{"formula": "CaBi30TcSe40S8", "sg": "P1", "xc": "r²SCAN+rVV10", "remark": "the magnetic order is undecided", "net spin moment [Bohr magnetons per atom]": 0.04}
{"formula": "La2CoHfO6", "sg": "P2_1/c", "xc": "HSE06, on the structure from r²SCAN+U, of the electrons alone, at long wavelengths", "real part of the refractive index": 2.089, "birefringence": 0.033}
{"formula": "TaNiPd4Au4", "sg": "Cmmm", "xc": "r²SCAN", "average volume per atom [A^3/atom]": 15.7}
{"formula": "IrO3", "sg": "Im-3", "xc": "r²SCAN", "average volume per atom [A^3/atom]": 11.5}
{"formula": "(101) Sc5MgCu4 surface", "sg": "P4/m", "xc": "r²SCAN", "surface energy σ [J m-2]": 1.48}
{"formula": "CsCuS", "sg": "Cmcm", "xc": "HSE06", "computed band gap Eg [eV]": 2.71}
{"formula": "Ga4Al2O9", "sg": "C2/m", "case": "carriers: electrons", "xc": "HSE06", "me* (HSE06, lightest direction) [m_0]": 0.32, "HSE06 electron effective mass along the heaviest direction [m_0]": 0.52, "assured electron density-of-states effective mass (HSE06) [m_0]": 0.36, "HSE06 Fermi surface complexity factor for electrons": 1, "assured Nv*K* for electrons (HSE06)": 1, "HSE06 minimum direct CB1–CB2 splitting near the CBM [eV]": 0.77}
{"formula": "Fe4CoAs2Se2", "sg": "Cm", "xc": "r²SCAN", "average volume per atom [A^3/atom]": 16.3}
{"formula": "In2AlN3", "sg": "Cc", "case": "neutral N vacancy, N-rich", "xc": "r²SCAN+rVV10", "energy of formation [eV]": 1.65}
{"formula": "K2PbHgTe4", "sg": "I-42m", "xc": "r²SCAN+rVV10", "net spin moment [Bohr magnetons per atom]": 0.00}
{"formula": "Th13N14", "sg": "P-1", "xc": "r²SCAN", "average volume per atom [A^3/atom]": 17.3}
{"formula": "Li4Fe4V4O15(OH)", "sg": "P1", "xc": "r²SCAN+U", "remark": "the magnetic order is undecided", "net spin moment [Bohr magnetons per atom]": 0.03}
{"formula": "TlLa3O6", "sg": "Ia-3", "xc": "r²SCAN", "enthalpy of formation [eV atom⁻¹]": -2.91}
{"formula": "PdRuSbTe3", "sg": "P2_1", "xc": "r²SCAN+rVV10", "crystal density [g/cm3]": 8.58, "decomposition energy (negative if stable) [meV atom⁻¹]": 54, "cohesive energy of the solid [eV atom⁻¹]": 3.92, "density of states at the Fermi level [per eV per atom]": 0.37}
{"formula": "KCuHfSe3", "sg": "Cmcm", "xc": "HSE06", "computed band gap Eg [eV]": 1.17, "lab value": "KCuHfSe3 (P21/m): band gap = 1.3 eV (powder, diffuse reflectance)"}
{"formula": "(102) ordered InAs0.25P0.75 surface", "sg": "I-42m", "xc": "r²SCAN+rVV10", "surface energy σ [J m-2]": 0.81}
{"formula": "LuPt2In", "sg": "P6_3/mmc", "case": "compare: mixture", "xc": "PBEsol", "volume V from the PBE functional revised for solids (PBEsol) [A^3/atom]": 19.21, "E_f (PBEsol) [eV atom⁻¹]": -0.938}
{"formula": "four-layer hexagonal BaRuO3", "xc": "r²SCAN", "net spin moment [Bohr magnetons per atom]": 0.00, "lab value": "BaRuO3 (3C cubic perovskite, Pm-3m): saturation moment per atom = 0.16 μB"}
{"formula": "Hf5Re3Hg3", "sg": "P4/nmm", "case": "(001) surface", "xc": "r²SCAN", "surface energy σ [J m-2]": 0.67}
{"formula": "RbCu2VSe2S2", "sg": "Ama2", "xc": "HSE06", "computed band gap Eg [eV]": 1.91}
{"formula": "Sc2MgCu2", "sg": "P4/mbm", "xc": "r²SCAN", "mean energy for a set of vacant lattice sites [eV]": 1.64}
{"formula": "ordered MgW0.5Mo0.5N2", "sg": "Pm", "xc": "r²SCAN", "average volume per atom [A^3/atom]": 10.0}
{"formula": "Rb3MnRh2Hf4O14", "sg": "P-1", "xc": "r²SCAN", "shear modulus μ [GPa]": 27, "Young's modulus [GPa]": 72}
{"formula": "AuBe7Si", "sg": "P-3m1", "xc": "r²SCAN", "computed band gap Eg [eV]": 0.00}